Computed values

| Formula | Space group | Case | measured | Theory | Result |
|---|---|---|---|---|---|
| InGaAlN3 | P3m1 | +1.5% biaxial strain in the (0001) plane | - | DFT-PBEsol | a-axis length 3.315 Å; lattice parameter c 15.95 Å; mass density 5.549 g/cm3; mean nearest-neighbor separation 1.955 Å; minimum first-shell distance around Ga 1.929 Å; first-shell Ga bond distance (max.) 2.007 Å |
| Hg4Sb | R-3m | at 1.5 GPa | - | DFT-PBEsol | a-axis length 3.340 Å; lattice parameter c 36.41 Å; mass density 13.09 g/cm3; mean nearest-neighbor separation 3.070 Å; minimum first-shell distance around Sb 3.189 Å; first-shell Sb bond distance (max.) 3.340 Å |
| Ti3W3Ru7 | R3m | +1.2% biaxial strain in the (0001) plane | - | DFT-PBEsol | a-axis length 5.075 Å; lattice parameter c 26.17 Å; mass density 11.97 g/cm3; mean nearest-neighbor separation 2.578 Å; minimum first-shell distance around W 2.638 Å; first-shell W bond distance (max.) 3.205 Å |
| CoPd3Sn2Bi2 | Cmc2_1 | - | - | DFT-PBE | a-axis length 8.320 Å; cell length b 7.281 Å; lattice parameter c 10.61 Å |
| VGe2Sb | R3m | +1.2% biaxial strain in the (0001) plane | - | DFT-PBEsol | a-axis length 3.679 Å; lattice parameter c 19.92 Å; mass density 6.784 g/cm3; mean nearest-neighbor separation 2.583 Å; minimum first-shell distance around V 2.530 Å; first-shell V bond distance (max.) 2.799 Å |
| WP2 | C2/m | +1.2% uniaxial strain along [001] | WP2 (alpha, monoclinic OsGe2-type, C2/m): a = 8.49, b = 3.162, c = 7.456 Å (single crystal, single-crystal X-ray diffraction, on the paper's own axes); unstrained WP2 (α, C2/m): density 9.3 g/cm³ | DFT-r2SCAN | a-axis length 8.477 Å; cell length b 3.181 Å; lattice parameter c 7.564 Å; mass density 9.205 g/cm3; mean nearest-neighbor separation 2.387 Å; minimum first-shell distance around W 2.483 Å |
| Ti5CN4 | Immm | -0.8% uniaxial strain along [001] | - | DFT-PBE | a-axis length 3.023 Å; cell length b 4.266 Å; lattice parameter c 14.98 Å; mass density 5.285 g/cm3; mean nearest-neighbor separation 2.120 Å; minimum first-shell distance around N 2.118 Å |
| rhombohedral KNbO3 | - | +2% uniaxial strain along [11-20] | unstrained KNbO3 (Amm2): density 4.64 g/cm³ (298 K) | DFT-PBEsol | a-axis length 5.657 Å; lattice parameter c 6.927 Å; mass density 4.611 g/cm3; mean nearest-neighbor separation 2.067 Å; minimum first-shell distance around Nb 1.881 Å; first-shell Nb bond distance (max.) 2.178 Å |
| ordered Na0.5Li1.5CO3 | C2/m | at 12 GPa | - | DFT-PBE | a-axis length 8.086 Å; cell length b 5.039 Å; lattice parameter c 5.280 Å; mass density 2.679 g/cm3; mean nearest-neighbor separation 1.548 Å |
| LiMnAu2 | Fm-3m | at 2 GPa | - | DFT-PBEsol | a-axis length 6.182 Å; mass density 12.81 g/cm3; mean nearest-neighbor separation 2.677 Å; avg. NN distance at the Mn site (8 neighbors) 2.677 Å |
| CuMn2AsSe4 | Cm | -2% biaxial strain in the (001) plane | - | DFT-PBEsol | a-axis length 13.62 Å; cell length b 3.950 Å; lattice parameter c 6.589 Å; mass density 5.294 g/cm3; mean nearest-neighbor separation 2.398 Å; minimum first-shell distance around Mn 2.400 Å |
| Zn3SO2 | Cmc2_1 | - | - | DFT-PBE | a-axis length 10.44 Å; cell length b 5.970 Å; lattice parameter c 5.619 Å; mass density 4.936 g/cm3; mean nearest-neighbor separation 2.071 Å; minimum first-shell distance around Zn 2.017 Å |
| monoclinic HfO2 | P21/c | -1.5% uniaxial strain along [100] | HfO2 (P21/c): a = 5.116, b = 5.172, c = 5.295 Å (on the paper's own axes); unstrained HfO2 (monoclinic, P21/c): density 10.3 g/cm³ (powder) | DFT-PBE | a-axis length 5.090 Å; cell length b 5.247 Å; lattice parameter c 5.345 Å; mass density 9.921 g/cm3; mean nearest-neighbor separation 2.090 Å; first-shell O bond distance (max.) 2.260 Å |
| VW2CN2 | P3m1 | at 2 GPa | - | DFT-r2SCAN | a-axis length 3.048 Å; lattice parameter c 17.38 Å; mass density 10.90 g/cm3; mean nearest-neighbor separation 1.925 Å; avg. NN distance at the V site (4 neighbors) 1.891 Å |
| GeSi5 | P3m1 | +2% uniaxial strain along [0001] | - | DFT-PBE | a-axis length 3.886 Å; lattice parameter c 19.44 Å; mass density 2.782 g/cm3; mean nearest-neighbor separation 2.389 Å; minimum first-shell distance around Si 2.384 Å; first-shell Si bond distance (max.) 2.456 Å |
| SnSi | Pmma | - | - | DFT-PBE | a-axis length 4.211 Å; cell length b 4.295 Å; lattice parameter c 6.124 Å; mass density 4.401 g/cm3; mean nearest-neighbor separation 2.542 Å |